Measurements on PtS2 (P-3m1) find a volume of 18.26 Å³/atom (diffraction). We ran r²SCAN+D4 on PtS$_{2}$ (R$\bar{3}$m) and found that its volume is 20.0 Å³ per atom. When Th2PN2H (Cmcm) is calculated with r²SCAN+D4, the volume is 17.0 Å³ per atom. We ran r²SCAN+rVV10 on LiMg$_{2}$Sc$_{2}$AsS$_{4}$ (C2/m) and found that its volume is 18.4 Å³ per atom. We ran DFT-r2SCAN on K$_{8}$Al$_{2}$O$_{7}$ (P2$_{1}$/c) and found that its volume is 17.6 Å³ per atom. We ran r²SCAN+rVV10 on AgScSe2 (R3m) and found that its volume is 23.4 Å³ per atom. We ran r²SCAN+rVV10 on (NO)(B$_{2}$F$_{7}$) (P1) and found that its volume is 11.5 Å³ per atom. When RbKNaAlH2F4 (P42/mmc) is calculated with DFT-r2SCAN, the volume is 13.7 Å³ per atom. When Cu$_{3}$Ni$_{2}$VO$_{6}$ (C2/m) is calculated with DFT-r2SCAN, the volume is 10.7 Å³ per atom. We ran vdW-DF-cx on TlNbI$_{3}$BrCl$_{2}$ (P1) and found that its volume is 35.6 Å³ per atom. We ran r²SCAN+D4 on YB (R$\bar{3}$m) and found that its volume is 17.1 Å³ per atom. We ran DFT-r2SCAN on WRe3Co (Amm2) and found that its volume is 14.2 Å³ per atom. We ran DFT-r2SCAN on ThRu$_{3}$Si$_{2}$ (P6$_{3}$/mcm) and found that its volume is 16.3 Å³ per atom. When Sr2MgF6 (P-3m1) is calculated with r²SCAN0, the volume is 12.3 Å³ per atom. When Al$_{2}$S$_{3}$ (R$\bar{3}$c) is calculated with DFT-HSE06, the volume is 17.1 Å³ per atom. When AgGa$_{2}$Si$_{2}$AsP$_{4}$ (P1) is calculated with DFT-r2SCAN, the volume is 20.2 Å³ per atom. We ran DFT-r2SCAN on La$_{2}$Ag$_{2}$NiO$_{4}$ (P4/mmm) and found that its volume is 15.5 Å³ per atom.